| Compound | Space group | Case | Theory | Remark | Result | experiment |
|---|---|---|---|---|---|---|
| Rh4S3Sb4Se | R3 | +3% biaxial strain in the (0001) plane | HSE06 | - | lattice parameter a 8.853 Å; lattice constant c 10.21 Å; ρ 7.721 g/cm³; mean distance to the closest neighbouring atom 2.498 Å; shortest Sb–neighbor distance in the first coordination shell 2.523 Å; longest Sb bond length in the first coordination shell 2.616 Å | - |
| Hf3S4Te4V | P3m1 | +3.6% shear strain between [11-20] and [0001] | HSE06 | - | calculated electronic band gap 0.00 eV | - |
| MoS6TaW | Cm | -1% biaxial strain in the (001) plane | r²SCAN+D3(BJ) | - | longest Ta bond length in the first coordination shell 2.458 Å; strain along the (001) plane normal 0.284 % | - |
| C5H4N2O3S2 | P-1 | at 2 GPa | r²SCAN+rVV10 | - | calculated electronic band gap 2.10 eV | - |
| BiMgN4SbZn | Pc | +2% biaxial strain in the (001) plane | r²SCAN | - | median energy of optical transitions 4.755 eV; strain energy E_s 2.671 meV/atom; avg. in-plane stress (+ = tension) 1.700 GPa | - |
| CrAs2 | Pnn2 | at 5 GPa | GGA-PBEsol | - | cell volume per atom 16.2 Å3/atom | - |
| K3MoTe4 | I-43m | - | vdW-DF-cx | - | N(E) within ~0.2 eV of E_F 0.532 states/eV per atom; spin polarization around the Fermi energy 65.51 %; maximum atom-resolved spin moment 0.729 Bohr magnetons | - |
| AuCuTa6 | P4/mmm | - | GGA-PBEsol | - | N(E) within ~0.4 eV of E_F 0.861 states/eV per atom | - |
| AuIr2Zr | P4/mmm | - | GGA-PBEsol | - | elastic Debye temperature θ_D 350.7 K | - |
| WTiSn2S8 | C2/m | - | HSE06 | - | N(E) within ~0.4 eV of E_F 0.286 states/eV per atom | - |
| CdGaIrNi | F-43m | - | PET-OMat-S (machine-learned potential) | - | elastic stiffness c11 139.2 GPa; elastic stiffness c12 165.6 GPa; elastic stiffness c44 24.56 GPa | - |
| In2Pd4Sb2Ti3Zr | C2 | - | HSE06 | - | calculated minimum direct energy gap 0.702 eV; harmonic average of the effective mass of holes over crystal directions 0.767 mₑ | - |
| rock-salt BrK | - | -1.5% uniaxial strain along [111] | GGA-PBEsol | - | cell volume per atom 35.1 Å3/atom | unstrained BrK (Fm-3m): volume = 35.94 Å³/atom (diffraction) |
| rutile NbO2 | - | - | optB86b-vdW | - | N(E) within ~0.2 eV of E_F 0.491 states/eV per atom | - |
| octafluoronaphthalene (C10F8) | - | - | rVV10 | - | calculated minimum direct energy gap 2.912 eV | - |
| SeTe | P1 | - | HSE06+D3 | doubtful: the step to a band edge, which was taken from another method's bands, may not hold here | calculated minimum direct energy gap 1.556 eV | Se0.5Te0.5 (alloy, P3121): optical gap = 0.75 eV (approximate, nominal composition, optical absorption) |
| RuY | Pm-3m | -2.25% uniaxial strain along [111], other dimensions held | GGA-PBEsol | - | N(E) within ~0.2 eV of E_F 0.827 states/eV per atom; Fermi-surface average of v_F 5.693 10⁵ m/s; strain energy E_s 5.501 meV/atom; axial stress under uniaxial loading (tensile positive) -4.216 GPa | - |
| Ti2U | Fd-3m | - | r²SCAN | - | cell volume per atom 18.5 Å3/atom | - |
| TiIr3Ga2 | P4/mmm | at 5 GPa | HSE06 | - | calculated electronic band gap 0.00 eV | - |
| Ca2Pd3Ga | R-3m | - | SevenNet-l3i5 (machine-learned potential) | - | cell volume per atom 19.4 Å3/atom | - |
| CrWZr10 | P-1 | - | PET-OMat-S (machine-learned potential) | without LO-TO splitting | top zone-centre optical mode 184 cm-1 | - |
| CH7N7O4 | Pc | +1.2% biaxial strain in the (001) plane | rVV10 | doubtful | electron effective mass m* 6.69 mₑ | - |
| Al6As2N3P | P3m1 | - | GGA-PBEsol | - | cell volume per atom 15.6 Å3/atom | - |
| C6HfSi2Ti3 | P3m1 | - | GGA-PBEsol | - | ΔE_f -0.08 eV/atom | - |
| Fe2Ir2Pd3 | R3m | - | HSEsol | - | net magnetic moment μ 1.25 Bohr magnetons per atom | - |
| Nb | Im-3m | - | GFN1-xTB (tight binding) | - | speed of sound (longitudinal, polycrystalline) 4.265 km/s; transverse elastic wave velocity in the polycrystal 2.109 km/s; elastic Debye temperature θ_D 263.7 K | longitudinal speed of sound = 5.06 km/s, transverse speed of sound = 2100 m/s (bcc), Debye temperature = 276 K (calorimetric, limit T to 0 K) |
| BiInSe2 | C2/m | - | GGA-PBEsol | - | N(E) within ~0.4 eV of E_F 0.084 states/eV per atom | - |
| LiO2 | Pnnm | - | HSE06 | - | ΔE_f -0.75 eV/atom | - |
| GaIn3S4Te2 | Cm | at 6 GPa | GGA-PBEsol | - | cell volume per atom 24.0 Å3/atom | - |
| CaHfN2 | Imma | P-1 order | HLE17 | - | N(E) within ~0.4 eV of E_F 0.081 states/eV per atom | - |
| Al3Ru7 | C2/m | on the lattice of Ru7Ga3 | r²SCAN | - | mean distance to the closest neighbouring atom 2.559 Å; average distance from the Al site to the atoms in its nearest-neighbour shell 2.754 Å | - |
| BaAu2Si | R3m | - | r²SCAN | - | ΔE_f -0.43 eV/atom | - |